KSnH [P-1], indium incorporated on the tin sublattice, 1-in-12 replacement by TM => net spin moment of the cell 0.999 μB, largest spin moment on one atom 0.127 μB
Ca3ScCoO6 [R-3c], tin incorporated on the cobalt sublattice, 1-in-4 replacement by r2SCAN => net spin moment of the cell 6.999 μB, largest spin moment on one atom 2.798 μB
La7YO12 [Pm] by HSE06 => volume 15.4 Å³/atom
W4SiSe7 [P-6m2], close pair by rVV10 => calculated gap between filled and empty levels 0.106 eV
Y3Sc2 [R-3m] by PET-OMat-S (machine-learned potential) => energy of formation 0.07 eV/atom
CdHg3Zn2Te6 [Pm] by HSE06 => calculated widest gap near the Fermi level 0.725 eV, calculated gap between filled and empty levels 0.725 eV
Ta2VC2, (11-20)-cut slab, thickness ≈ 9 Å, indices referred to the ordered cell, Hf substituted for the outermost Ta by HSE06 => work function 2.96 eV
ordered MoS1.5Se0.5 [Pmc2_1], neutral sulfur vacancy (site 2 of 3), 24-atom supercell by PBE0 => calculated widest gap near the Fermi level 1.454 eV, calculated gap between filled and empty levels 1.454 eV; vs experimental value: MoS1.5Se0.5 (alloy, P63/mmc): optical gap = 1.79 eV (1 layer, photoluminescence)
Ir3Rh3TiAl [Fmmm] by LDA (remark: doubtful: it includes the strain energy of another functional's geometry) => energy of formation -0.57 eV/atom
Y6N5F(010) slab [C2/m], film thickness 5.2 Å by AM05 (remark: doubtful) => work function 2.07 eV
Cs2KRhCl6 [Fm-3m], thallium incorporated on the potassium sublattice, 1-in-4 replacement by HSE06 => calculated widest gap near the Fermi level 3.339 eV, calculated gap between filled and empty levels 3.339 eV
delafossite ScCuO2 [R-3m] by WC => calculated widest gap near the Fermi level 2.227 eV, calculated gap between filled and empty levels 2.227 eV; vs experimental value: optical gap = 3.88 eV (3-layer polytype, powder, UV-vis absorption spectra)
ZrCo2Ni4(101) slab [I4/mmm], film thickness 11.0 Å by EAM (force field) => surface energy 2.10 J/m2
B7N5P2 [R3m] by MS0 => density of states within about 0.4 eV of the Fermi level 0.030 states/eV per atom
ordered HgSe0.375S0.125Te0.5 [C2] by Stillinger-Weber (force field) => volume 30.4 Å³/atom
Ti4GaGeN2 [P-6m2], lead incorporated on the gallium sublattice, 1-in-4 replacement by LDA => density of states within about 0.4 eV of the Fermi level 0.532 states/eV per atom
ordered Zr0.5Ti0.5O2(001) slab [P2_1], film thickness 5.1 Å by PBEsol => calculated band gap 2.81 eV; vs experimental value: bulk Zr0.5Ti0.5O2 (alloy, Pbcn): band gap = 3.65 eV (diffuse reflectance at room temperature)
LiAg2ScBi2 [C2/m] by HSE06 => calculated band gap 0.00 eV
chalcopyrite CdSnAs2, rhodium incorporated on the cadmium sublattice, 1-in-8 replacement by PET-MAD-S 1.6 (machine-learned potential) => substitution energy 1.04 eV
Ni6SiS2(100) slab [I4mm], film thickness 3.5 Å by SG4 (remark: doubtful: it includes the strain energy of another functional's geometry) => surface energy 1.54 J/m2
Nb2MoSi2 [P4/mbm], Cr substituting for Mo, 1 in 6 by AM05 (remark: doubtful: it includes the strain energy of another functional's geometry) => substitution energy 0.55 eV
AgGaOS(001) slab [P2_1/c], film thickness 11.6 Å by HSE06 => calculated smallest direct gap 2.845 eV
HfNiSi2(100) slab [P4/nmm], film thickness 11.0 Å by PBEsol => calculated band gap 0.00 eV
H4MnO2Cl2 [C2/m] by LDA (remark: not the ground state) => net moment 0.56 μB/atom